DFT results

Calculations on the (110) surface plane of TlI (space group Fm-3m) (10.1 Å thick film) with PBE0@PBE yield an ionization energy of 6.34 eV. Experimentally, TlI (Cmcm) has an ionisation energy of 5.6 eV (photoelectric emission). With PBEsol+U, we obtain for a neutral native F interstitial in rutile NiF2 (space group P42/mnm) (24-atom host supercell) a net spin moment of the cell of 1 μB and a largest spin moment on one atom of 2.073 μB. With LDA, we obtain for a neutral native F interstitial in PbFCl (space group Pmmn) ((100) biaxial strain ε = -2%, 24-atom cell, relative to the pure elements) (remark: doubtful: it includes the strain energy of another functional's geometry) a defect formation energy of -0.34 eV. With LDA, we obtain for the (110) surface plane of L10 GaMn (7.6 Å thick film) a net moment of 1.45 μB/atom. Calculations on the (010) surface of orthorhombic MgSiN2 (space group Pna21) (12.9 Å film) with PBEsol yield an electron affinity of 2.52 eV. Calculations on Al2Pb (space group P-3m1) with LDA yield a volume of 21.1 Å³/atom. With PBE, we obtain for P at the C position (site 1 of 2) in Si3CGe2 (space group Cm) (1 in every 6 substituted) a density of states within about 0.4 eV of the Fermi level of 0.140 states/eV per atom. With PBE, we obtain for Hg4CdTe5 (space group I-4m2) (remark: without LO-TO splitting) a top optical phonon of 137 cm-1. Experiment gives Hg0.8Cd0.2Te (alloy, F-43m) a highest zone-centre phonon of 153.7 cm⁻¹ (film, 30 K, far-infrared reflectivity). With PBEsol, we obtain for a sheet of WReMoS6 (remark: doubtful: it includes the strain energy of another functional's geometry) an energy of mixing from WMo2S6 and WRe2S6 as such sheets of 0.838 meV/atom. With PBEsol, we obtain for the (10-10) surface of MnCu (space group R-3m) (3.5 Å film) (remark: doubtful) a work function of 4.68 eV. With PBE, we obtain for the (110) surface plane of Sn4Ni3 (space group C2/m) (3.9 Å thick film) a surface energy of 1.00 J/m2. Calculations on the (110) surface plane of Pd (space group Fm-3m) (13.9 Å thick film) with PBE yield a mean distance to the nearest neighbour of 2.744 Å, a distance between the film's outermost nuclei of 12.38 Å and a shortest distance between two atoms of 2.715 Å. Calculations on a neutral Mg vacancy (site 1 of 7) in Mg14SiBi (space group Amm2) (32-atom cell, chemical potentials of the pure elements) with PBE (remark: doubtful) yield a defect formation energy of 0.81 eV. Calculations on a two-dimensional structure of Ge4Te3Se with PW91 yield an electron affinity of 3.64 eV. With PBE, we obtain for a neutral Sr vacancy (6-fold site) in Hg2Sr3 (space group P4/mbm) (30-atom supercell, Sr-rich conditions) a defect formation energy of 1.46 eV. Calculations on ZnGeO2 (space group Pm) with PBEsol yield a volume of 14.2 Å³/atom. With PBEsol, we obtain for PbSnPCl (space group P2/m) a bulk modulus of 48 GPa. With r²SCAN, we obtain for the (001) surface plane of CuCo (space group P2/m) (18.2 Å thick film) a density of states within about 0.2 eV of the Fermi level of 0.506 states/eV per atom, a spin polarisation near the Fermi level of -42.89 % and a largest spin moment on one atom of 1.940 μB. With PBE, we obtain for MoGeSi (space group I4mm) a volume of 14.5 Å³/atom. Calculations on pyrite-type ZnSe2 with PBE+D3(BJ) yield a theoretical band gap of 0.72 eV. With PBE, we obtain for a two-dimensional structure of ScSbSeTe2 an ionization energy of 5.15 eV. With RPBE, we obtain for the (11-20) surface plane of Cd3MgSSe3 (space group R3m) (8.5 Å thick film) an ionization energy of 5.85 eV. With r2SCAN+rVV10, we obtain for a neutral Ge vacancy in Ru4GeSi3 (space group R3) (32-atom cell, chemical potentials of the pure elements) (remark: doubtful: it includes the strain energy of another functional's geometry) a defect formation energy of 2.49 eV. Calculations on the (010) surface plane of VGeO4 (space group Cmmm) (9.7 Å thick film) with PBE yield a density of states within about 0.2 eV of the Fermi level of 0.315 states/eV per atom, a spin polarisation near the Fermi level of 90.85 % and a largest spin moment on one atom of 1.232 μB. Calculations on the (0001) surface plane of hcp Co (space group P63/mmc) (11.9 Å thick film) with PBEsol yield a net moment of 1.63 μB/atom. With PBEsol, we obtain for a thin (001)-oriented layer of SnAuCu (~13 Å thick ({001} of the parent tetragonal lattice), outermost Sn replaced by Sb) a mean distance to the nearest neighbour of 2.692 Å, a height between the outermost atoms of 10.63 Å and a distance from a replaced site to the nearest atom of the rest of the film of 2.909 Å. With MACE-MPA-0 (machine-learned potential), we obtain for Cu2CaO3 (space group Pmmn) an energy of formation of -1.50 eV/atom. With r²SCAN, we obtain for RuC2 (space group Pmmn) a lattice constant a of 2.539 Å, a lattice constant b of 4.268 Å and a lattice constant c of 5.328 Å. Calculations on Ge at the As position (site 2 of 5) in Al6As5Sb (space group P3m1) (1 in every 20 substituted) with PBE+D3(BJ) (remark: doubtful: it includes the strain energy of another functional's geometry) yield a substitution energy of 1.40 eV. With PBEsol, we obtain for Se at the N position (site 1 of 2) in phenacite-type Ge3N4 (1 in every 16 substituted) a theoretical widest gap near the Fermi level of 1.574 eV and a theoretical gap between filled and empty levels of 0.000 eV. With PBEsol, we obtain for the (110) surface of SnSiO4 (space group C2221) (5.1 Å film) a theoretical band gap of 2.65 eV. Calculations on the (001) surface plane of cubic ZrN (4.6 Å thick film) with PBE yield a mean distance to the nearest neighbour of 2.242 Å, a distance between the film's outermost nuclei of 2.351 Å and a shortest distance between two atoms of 2.242 Å.